DFT results

Task: estimate the r2SCAN+D3(BJ) result for the hafnium platinum selenide HfPtSe$_4$ (space group C2/m).
Answer: calculated E$_{gap}$ 0.19 eV

Q: What does LAK give for the strontium indium oxide Sr$_3$In$_4$O$_9$ (space group R32)?
A: The conduction-band effective mass is 0.32 m_0.

Task: estimate the RPA@r2SCAN result for TiS2 (space group P63/mmc).
Answer: energy relative to the 1T phase 162.1 meV/atom

Q: What does PET-OMat-S (machine-learned potential) give for Cr$_3$PtAu$_4$ intermetallic (space group P2/m) (uniaxial [100] strain of +1.2%)?
A: The average volume per atom is 16.8 Å³/atom.

Q: What does DFT (r2SCAN) give for ScPt$_2$Ga intermetallic (space group Cmcm)?
A: The D(E) averaged from about 0.2 eV below to about 0.2 eV above E$_F$ is 0.429 states/eV per atom.

Task: estimate the SevenNet-0 (machine-learned potential) result for ordered YTa$_{0.5}$Nb$_{0.5}$O$_4$ (space group P2).
Answer: incompressibility 128 GPa

Q: What does r2SCAN-L give for MoGa (space group Pnma)?
A: The D(E) averaged from about 0.2 eV below to about 0.2 eV above E$_F$ is 1.049 states/eV per atom and the energy difference ΔE with respect to the I41/amd phase is -0.350 meV/atom.

Task: estimate the DFT (PBEsol) result for Lu1 P5 Y4 (space group I4/m) (biaxial ε_∥ = +1%, (001) plane).
Answer: D(E) averaged from about 0.2 eV below to about 0.2 eV above E$_F$ 0.117 states/eV per atom, E(ε) − E(0) 3.099 meV/atom and direction-averaged in-plane stress σ$_{ip}$ (positive for tension) 2.288 GPa

Q: What does r2SCAN+rVV10 give for the hafnium nickel silicide HfNiSi$_3$ (space group Cmmm)?
A: The average volume per atom is 14.6 Å³/atom.

Q: What does DFT (PBEsol) give for ordered Cs$_{0.5}$Rb$_{0.5}$CuSb$_{0.5}$P$_{0.5}$ (space group P$\bar{3}$m1)?
A: The E$_f$ is -0.10 eV/atom.

Task: estimate the DFT (PBEsol) result for SrAg$_4$ intermetallic (space group I4/mmm) (-1.6% isotropic strain within the (100) plane).
Answer: D(E) averaged from about 0.2 eV below to about 0.2 eV above E$_F$ 0.357 states/eV per atom, E(ε) − E(0) 1.408 meV/atom and direction-averaged in-plane stress σ$_{ip}$ (positive for tension) -0.693 GPa

Task: estimate the hybrid DFT (HSE06) result for the iron cobalt fluoride FeCoF$_6$ (space group R$\bar{3}$).
Answer: total magnetic moment per atom 0.12 μB per atom

Q: What does r2SCAN+D3(BJ) give for CTe2 (space group Cmce) (at 0.5 GPa)?
A: The G$_{VRH}$ is 4.12 GPa, the Young's modulus E in the Hill approximation is 10.86 GPa and the Poisson's ratio (Hill) is 0.319.

Q: What does DFT (r2SCAN) give for Ge$_2$Se$_3$Sn$_4$Te$_3$ (space group P2/m) (pressurized to 2 GPa)?
A: The calculated E$_{gap}$ is 0.00 eV.

Q: What does PET-OMat-S (machine-learned potential) give for strontium dioxide (SrO$_2$) (space group Pnma) (+0.5% isotropic strain within the (010) plane)?
A: The average volume per atom is 17.9 Å³/atom.
In the lab, unstrained SrO2 (I4/mmm) shows a volume of 13.76 Å³/atom (diffraction).

Task: estimate the DFT (r2SCAN) result for CdNi$_2$ intermetallic (space group Pnma).
Answer: D(E) averaged from about 0.4 eV below to about 0.4 eV above E$_F$ 0.947 states/eV per atom, spin polarisation of the electronic states near the Fermi level -38.39 %, G$_{VRH}$ 54.49 GPa, Young's modulus E in the Hill approximation 145.5 GPa, maximum local spin moment 0.279 μ_B and Poisson's ratio (Hill) 0.335